Simulation summary

half-Heusler HfNiSn (F-43m) by BEEF-vdW -> energy of formation -0.56 eV/atom
chalcopyrite copper gallium selenide by HSE06+D3 -> energy of formation -0.59 eV/atom; vs experiment: formation enthalpy = -316.6 kJ/mol
rock-salt thulium arsenide by B3LYP -> energy of formation -1.72 eV/atom; vs experiment: formation enthalpy = -72.8 kcal/mol (NaCl structure)
B2 TiRu (Pm-3m) by RPBE -> energy of formation -0.74 eV/atom; vs experiment: formation enthalpy = -154 kJ/mol (calorimetry)
Sr-åkermanite (Sr2MgSi2O7) (P-421m) by B3LYP -> energy of formation -3.27 eV/atom; vs experiment: formation enthalpy = -921.74 kcal/mol (298 K)
A15 IrTi₃ (Pm3̄n) by optB86b-vdW -> energy of formation -0.58 eV/atom
rock-salt yttrium mononitride (Fm3̄m) by LAK -> energy of formation -1.81 eV/atom; vs experiment: formation enthalpy = -71.5 kcal/mol (fcc, 298 K)
MnAl2O4 spinel (Fd-3m) by GGA-PBEsol -> energy of formation -2.59 eV/atom; vs experiment: formation enthalpy = -2100 kJ/mol (298 K, thermochemical tables)
YbKSiS₄ (P2₁) by r2SCAN+rVV10, corrected for spin-orbit coupling -> energy of formation -1.53 eV/atom
zinc-blende cuprous fluoride by revPBE -> energy of formation -0.72 eV/atom
PbCsI₂Br (Pnma) by revTPSS -> energy of formation -1.16 eV/atom
Tl2212 (Tl₂Ba₂CaCu₂O₈) (I4/mmm) by revPBE -> energy of formation -1.36 eV/atom
In₂Na₂GeS₆ (Cc) by optB88-vdW -> energy of formation -0.82 eV/atom
zinc dibromide (ZnBr₂) (I4₁/acd) by SCAN -> energy of formation -0.99 eV/atom; vs experiment: formation enthalpy = -328 kJ/mol (298 K)
Ta₄Ba₅O₁₅ (P3̄m1) by HSE06+D3 -> energy of formation -3.21 eV/atom
GaPd₂ (Pnma) by optB88-vdW -> energy of formation -0.60 eV/atom; vs experiment: formation enthalpy = -193 kJ/mol (give or take 0.021, by high-temperature direct synthesis calorimetry)